Computed values

Formula, Symmetry, System, Theory, Volume [Å³/atom], experiment
YAlO3, Cm, -, DFT (PBE), 13, YAlO3 (P63/mmc): volume = 12.34 Å³/atom (diffraction)
Pb2Sn2TeSSe2, No. 123, biaxially strained by -0.75% in the (100) plane, r2SCAN+rVV10, 28, -
Hf2TiN3, C2/m, C2/m order, PET-OMAD-S (machine-learned potential), 11, -
Si5C3Ge2, No. 160, -, PET-OMat-S (machine-learned potential), 14, -
Ba4BiSb, I4mm, -2% biaxial strain in the (001) plane, r2SCAN meta-GGA, 43, -
Co2InSb, No. 12, biaxially strained by -1.5% in the (100) plane, PET-OMAD-S (machine-learned potential), 16, -
InCuO, No. 39, -1.5% uniaxial strain parallel to [100], DFT (PBEsol), 17, -
L12 TiCo3, No. 221, -, DFT (PBEsol), 11, volume = 11.38 Å³/atom (diffraction)
TiHfO4, No. 216, biaxially strained by +0.5% in the (001) plane, r2SCAN meta-GGA, 27, -
Ba2ZrNbO6, P4/mmm, -, MACE-MPA-0 (machine-learned potential), 15, -
GaAl3B2P6, No. 8, biaxially strained by -3% in the (100) plane, DFT (PBE), 17, -
greenockite (cadmium sulfide), -, -, DFT-LDA, 24, volume = 25.12 Å³/atom (diffraction)
W4S2Se3Te3, No. 156, -, r2SCAN+rVV10, 22, -
PtSb, P63/mmc, at 7.5 GPa, MACE-MPA-0 (machine-learned potential), 20, PtSb (P63/mmc) at ambient pressure: volume = 20.10 Å³/atom (diffraction)
CaGa2, No. 194, -, DFT (PBEsol), 20, -
NaSb, No. 216, -, PBE+D3, 41, NaSb (P21/c): volume = 29.80 Å³/atom (diffraction)